DFT results

BLYP predicts that RhMnTiGe (#216) has a heat of formation of -0.4 eV atom⁻¹. r2SCAN predicts that HfSe2 (R-3m) has a computed E_g (direct) of 1.762 eV. As measured, HfSe2 (1T, P-3m1) has a smallest direct gap of 2.02 eV (reflectivity). OFR2 predicts that Sn2ZrHf5Ge (#38) (uniaxially strained by +2.4% along [010]) has a DOS near E_F (about ±0.2 eV) of 0.352 states/eV per atom. MEAM (force field) predicts that NiCo3 (#194) (uniaxially strained by -2.4% along [1-100]) has a volume of 11 A^3/atom. PBEsol predicts that Ta3B2 (P4/mbm) has a DOS near E_F (about ±0.2 eV) of 0.259 states/eV per atom, a polycrystalline shear modulus in the Voigt-Reuss-Hill approximation of 199.0 GPa, a Young's modulus E in the Hill approximation of 481.4 GPa, a C11 of 565.0 GPa, a C12 of 120.6 GPa and a C13 of 155.9 GPa. optPBE-vdW predicts that CoCu3 (Cmmm) has a computed band gap E_g of 0.0 eV. PBEsol gives ZrRh2Cu (I4/mmm) a computed band gap E_g of 0.0 eV. EAM (force field) gives TiAg8 (I4/mmm) a C44 of 47.32 GPa, a Poisson's ratio from the Hill-averaged bulk and shear moduli of 0.356, a longitudinal sound speed in the polycrystalline material of 3.714 km s⁻¹, a transverse acoustic velocity v_T in polycrystalline form of 1.756 km s⁻¹ and an elastic Debye temperature θ_D of 227.8 K. r2SCAN predicts that SnAl2ZnN4 (#6) (biaxially strained by +1% in the (001) plane) has a unit-cell edge length a of 5.336 angstrom, a lattice parameter b of 3.269 angstrom, a c-axis length of 5.540 angstrom, a density ρ of 5.053 g/cm³, a nearest-neighbor distance averaged over all atoms of 1.926 angstrom and a shortest Al–X distance (X in the first shell) of 1.877 angstrom. PBEsol predicts that CrHfF6 (I4/mmm) (spins alternating (101) planes) has a computed band gap E_g of 0.7 eV. LDA (VWN) predicts that Pd2AuAgSn4 (P-3m1) has a computed band gap E_g of 0.0 eV. PBEsol gives orthorhombic KCNS (uniaxially strained by +1% along [100]) a longest N–neighbour distance in the first coordination sphere of 1.193 angstrom and a mean transverse normal strain of -0.299 %. r²SCAN+SOC gives PtRh2Sc3 (#123) (biaxially strained by -3% in the (001) plane) a volume of 17 A^3/atom. PBEsol predicts that VCsBr6 (#216) has a computed band gap E_g of 0.3 eV. PBEsol predicts that CsHBr2 (I4/mcm) (+2.25% shear strain between [110] and [001]) has an elastic strain energy of 0.264 meV per atom and a shear stress of 0.114 GPa. PBEsol gives NbFeSr2O6 (#225) a net magnetization of 0.4 μB per atom. r2SCAN predicts that SnAu2Sc (#166) (remark: doubtful: it includes the strain energy of another functional's geometry) has a heat of formation of -0.6 eV atom⁻¹. LMBJ predicts that CaSrTeO5 (#1) has an electron effective mass of 1.06 m_e. PBEsol predicts that Au8Ag2InGa (C2/m) (C2/m order) has a DOS near E_F (about ±0.4 eV) of 0.304 states/eV per atom. PBEsol gives Sc3MgO (#221) a DOS near E_F (about ±0.2 eV) of 0.554 states/eV per atom. PBEsol gives Cr2Nb2TaN5 (#44) (external pressure of 5 GPa) a DOS near E_F (about ±0.2 eV) of 0.487 states/eV per atom, a spin polarisation near the Fermi level of 14.08 % and a maximum local spin moment of 2.142 μ_B. PBEsol predicts that MgSr2Te3 (#164) has an elastic Debye temperature θ_D of 216.5 K. r2SCAN gives Ge6Si5C3 (#8) (uniaxially strained by +2% along [001]) a volume of 17 A^3/atom. HSE06 predicts that BiYO2Se (#63) (biaxially strained by +2.4% in the (100) plane) has a computed band gap E_g of 2.1 eV.